First-principles data

Formula  Symmetry  Theory  Remark  Calculated band gap [eV]  experiment
monoclinic Rb3UI2Cl6  C2/m  HSE06  -  1.68  -
monoclinic C24H18Cu2I2N4O3  C2  HSE06  -  2.38  -
monoclinic AsO2  C2/c  HSE06  -  3.52  -
monoclinic Rb2PrErTe4  P2/m  HSE06  4f levels left out  1.89  -
tetragonal Al2IrO6  P4_2/mnm  HSE06  -  0.99  -
orthorhombic AgGaSe2  Pmn2_1  HSE06  -  0.07  AgGaSe2 (I-42d): band gap 1.7 eV (optical absorption edge)
monoclinic K3Pu2TiS6  C2/m  HSE06  -  1.67  -
triclinic C28H36N2O4S2  P-1  r²SCAN+rVV10  -  2.20  -
monoclinic Cr2F5  C2/c  HSE06  -  2.62  -
rhombohedral Cs6OCl4  R-3c  HSE06  -  3.36  -
tetragonal La2RuSe  P4mm  r²SCAN+rVV10  -  0.00  -
tetragonal CsLi2TeI  I4mm  HSE06  -  3.63  -
KHfS3  C2/c  r²SCAN+rVV10  -  1.98  -
monoclinic SbAs2Se6  C2/c  HSE06  -  0.00  -
monoclinic CoCr2Te4  C2/m  HSE06  -  0.00  -
rhombohedral CaAg8Te6  R-3  HSE06  -  0.00  -
triclinic NaTiSi2O6  -  HSE06  -  2.99  -
monoclinic Sr3B2S6  C2/c  GW (G₀W₀@r²SCAN)  -  4.20  -
cubic Ra4Nb3VO12  Im-3m  HSE06  -  0.00  -
tetragonal La5AlTe4  I4/m  HSE06  -  0.00  -
monoclinic K2(OH)Cl  P2_1/m  r²SCAN  -  4.50  -
monoclinic NiGa2TeO6  C2/c  HSE06  -  3.94  -
Bi2SbS4Br  C2/m  HSE06  -  0.61  -
triclinic C12H20N2O5  P-1  r²SCAN+rVV10  -  1.67  -
tetragonal SrAu6Ge4  I-42m  r²SCAN  -  0.00  -
C4H6ClLiO6  P-1  HSE06  -  7.08  -
C24H32CuN4O6  P-1  HSE06  -  3.91  -
tetragonal NaMgSb  P4/nmm  HSE06  -  1.59  -
tetragonal Ca2Pt4SnSb3  P-4m2  r²SCAN  -  0.00  -
triclinic CaCuHg2F8  P-1  r²SCAN+U  -  2.71  -
triclinic Co2As2O7  P-1  HSE06  -  3.44  -
tetragonal Pt6InBi  P4/mmm  r²SCAN  -  0.00  -